{"formula": "MoAl5", "sg": "P6322", "xc": "DFT-PBEsol", "volume [A^3/atom]": 15.1, "lab value": "volume 15.43 Å³/atom (diffraction)"}